Simulation summary

rev-vdW-DF2 gives CsSr2F5 [I4/mmm] a cell volume per atom of 19.9 A^3/atom.
vdW-DF3-opt2 predicts that rhombohedral barium titanate (under uniaxial strain of +0.5% in the [112̄0] direction) has a cell volume per atom of 13.0 A^3/atom. When unstrained BaTiO3 (R3m) is measured, the volume is 12.84 Å³/atom (diffraction).
r2SCAN+SOC gives Ba₂PdGe [Amm2, orthorhombic] a cell volume per atom of 32.5 A^3/atom.
SevenNet-0 (machine-learned potential) gives ordered CdS₀.₇₅Te₀.₂₅ [Cmmm, orthorhombic] a cell volume per atom of 22.8 A^3/atom.
PET-MAD-S 1.6 (machine-learned potential) gives CaLaNS [R3m] a cell volume per atom of 20.5 A^3/atom.
LDA predicts that AlGa₃O₄F₄ [P6̄m2, hexagonal] has a cell volume per atom of 11.1 A^3/atom.
PET-OMat-S (machine-learned potential) predicts that NiAu₃Al₈ [Pm3̄m, cubic] has a cell volume per atom of 17.7 A^3/atom.
PET-MAD-S 1.6+D3(BJ) (machine-learned potential) predicts that sulfur [C222₁, orthorhombic] has a cell volume per atom of 24.7 A^3/atom. Measurements on S (Fddd) find a volume of 25.76 Å³/atom (298 K, diffraction).
vdW-DF-cx gives LaIrH₆ [R3̄m, rhombohedral] ((112̄0)-plane biaxial strain: +1.2%) a cell volume per atom of 9.2 A^3/atom.
r²SCAN gives Ag₃Al₅ [P2/m, monoclinic] a cell volume per atom of 16.4 A^3/atom.
r2SCAN+D3(BJ)-ATM predicts that Y2C electride [R-3m] (-0.8% biaxial strain in the (0001) plane) has a cell volume per atom of 22.6 A^3/atom. In experiments on unstrained Y2C (R-3m), the volume is 22.71 Å³/atom (diffraction).
GGA-PBEsol gives Pt₃Au [P6̄m2, hexagonal] a cell volume per atom of 15.5 A^3/atom.